W3Ti3C2N4 in P3m1
functional: TPSS
remark: doubtful
density of states within about 0.4 eV of the Fermi level: 0.400 states/eV per atom

TaWTe4 in P-3m1
functional: DFT-LDA
density of states within about 0.4 eV of the Fermi level: 0.438 states/eV per atom

Fe2PtNi9 in P4/mmm
functional: WC
density of states within about 0.4 eV of the Fermi level: 1.098 states/eV per atom
spin polarisation near the Fermi level: -52.47 %
largest spin moment on one atom: 2.897 μB

cubic Cr2NiO4, -1.5% uniaxial strain along [001]
functional: BLYP
density of states within about 0.4 eV of the Fermi level: 0.482 states/eV per atom
spin polarisation near the Fermi level: 98.28 %
largest spin moment on one atom: 2.629 μB
expt.: unstrained Cr2NiO4 (Fddd): ordered moment = 1.83 μB (for Ni, 2 K, neutron powder diffraction)

Zn8PtV3 in P4/mmm
functional: DFT-LDA
remark: not the ground state
density of states within about 0.4 eV of the Fermi level: 0.698 states/eV per atom
largest spin moment on one atom: 0.000 μB

Pb3P2As4Cl4 in P3m1
functional: rev-vdW-DF2
remark: doubtful
density of states within about 0.4 eV of the Fermi level: 0.222 states/eV per atom

WRuIr2O8 in Cmmm
functional: DFT-LDA
density of states within about 0.4 eV of the Fermi level: 0.414 states/eV per atom

RuTaS4 in P2_1/c
functional: DFT (PBE)
density of states within about 0.4 eV of the Fermi level: 0.503 states/eV per atom

MoTi3Si2C6 in C2
functional: DFT (PBEsol)
density of states within about 0.4 eV of the Fermi level: 0.447 states/eV per atom

HfTi4Se10 in P-3m1, at 6 GPa
functional: PBE+D3(BJ)
density of states within about 0.4 eV of the Fermi level: 0.302 states/eV per atom

ordered Zr0.5Ti0.5Si2 in C2/m
functional: LAK
density of states within about 0.4 eV of the Fermi level: 0.273 states/eV per atom

Ti4MgO8 in R-3m, +1.6% biaxial strain in the (0001) plane
functional: optB88-vdW
density of states within about 0.4 eV of the Fermi level: 0.339 states/eV per atom